First-principles data

With SevenNet-0 (machine-learned potential), we obtain for Ti5Fe4Au [P4/mmm] a mean atomic volume of 13.9 Å³/atom.
With r²SCAN, we obtain for triclinic AgAu5In4Sb4 [P-1] (biaxially strained by +0.5% in the (100) plane) a mean atomic volume of 24.2 Å³/atom.
With GGA-PBEsol, we obtain for hexagonal MgHCl [P63/mmc] (biaxially strained by +0.75% in the (11-20) plane) a mean atomic volume of 19.7 Å³/atom.
With HSE, we obtain for NaCl-type NpAs a mean atomic volume of 24.8 Å³/atom. Measurements on NpAs (Fm-3m) find a volume of 24.67 Å³/atom (diffraction).
Calculations on hexagonal TiMoInC [P63mc] with r²SCAN yield a mean atomic volume of 14.6 Å³/atom.
With HSE, we obtain for Ni3P2 [P-4m2] (+1% uniaxial strain along [100]) a mean atomic volume of 11.8 Å³/atom.
With MACE-MPA-0 (machine-learned potential), we obtain for rhombohedral Mg2NiGaO6 [R3] a mean atomic volume of 10.0 Å³/atom.
Calculations on monoclinic TaNb3C4 [P21/m] (under an applied pressure of 3 GPa) with MACE-MPA-0 (machine-learned potential) yield a mean atomic volume of 11.3 Å³/atom.
With r²SCAN, we obtain for tetragonal Sr4MgS5 [I4/mmm] a mean atomic volume of 25.9 Å³/atom.
Calculations on cubic HfPd7 [Fm-3m] (under an applied pressure of 1.5 GPa) with PET-OMat-S (machine-learned potential) yield a mean atomic volume of 15.6 Å³/atom.
Calculations on rhombohedral BiAlO3 (biaxially strained by +2% in the (10-10) plane) with GGA-PBEsol yield a mean atomic volume of 11.3 Å³/atom.
Calculations on monoclinic Ti4C2SnPb [P2/m] with MS0 yield a mean atomic volume of 15.3 Å³/atom.
Calculations on monoclinic In2Ga3P4As [Cm] (under an applied pressure of 2 GPa) with SevenNet-0 (machine-learned potential) yield a mean atomic volume of 22.7 Å³/atom.
Calculations on tetragonal La5Ag4Sn [P4/mmm] with PET-OMAD-S (machine-learned potential) (remark: doubtful: it relaxed to a cell whose proportions differ from the given one's by over 8%) yield a mean atomic volume of 26.9 Å³/atom.
Calculations on orthorhombic Nb2Rh [Fmmm] with GGA-PBEsol yield a mean atomic volume of 16.2 Å³/atom.
Calculations on tetragonal Pb3CGe2 [P-4m2] with MACE-MPA-0 (machine-learned potential) yield a mean atomic volume of 27.0 Å³/atom.
With rVV10, we obtain for monoclinic C6H8N2O2 [P21/c] (biaxially strained by +1% in the (010) plane) a mean atomic volume of 8.6 Å³/atom. Experimentally, unstrained C6H8N2O2 (P21/c) has a volume of 9.13 Å³/atom (100 K, diffraction).
With CHGNet 0.3.0 (machine-learned potential), we obtain for hexagonal Sb2O3 [P63mc] (under an applied pressure of 12 GPa) a mean atomic volume of 12.7 Å³/atom. Experimentally, Sb2O3 (Fd-3m) at ambient pressure has a volume of 17.17 Å³/atom (diffraction).
Calculations on orthorhombic Mn2Ru2PdPt5Ni6 [Fmm2] with PET-OMat-S (machine-learned potential) yield a mean atomic volume of 13.4 Å³/atom.
Calculations on tetragonal MnNiAl2 [P4/mmm] with HSE yield a mean atomic volume of 13.4 Å³/atom.
Calculations on rhombohedral Pt2NiAl4 [R-3m] with r²SCAN yield a mean atomic volume of 14.8 Å³/atom.
Calculations on tetragonal Fe2Co [I4/mmm] with MACE-MPA-0 (machine-learned potential) yield a mean atomic volume of 11.7 Å³/atom.
With PET-OMat-S (machine-learned potential), we obtain for tetragonal GaBi [I4/m] a mean atomic volume of 27.2 Å³/atom.
Calculations on tetragonal Ti3Fe2Pd [P4/mmm] (biaxially strained by +3% in the (001) plane) with r²SCAN yield a mean atomic volume of 14.0 Å³/atom.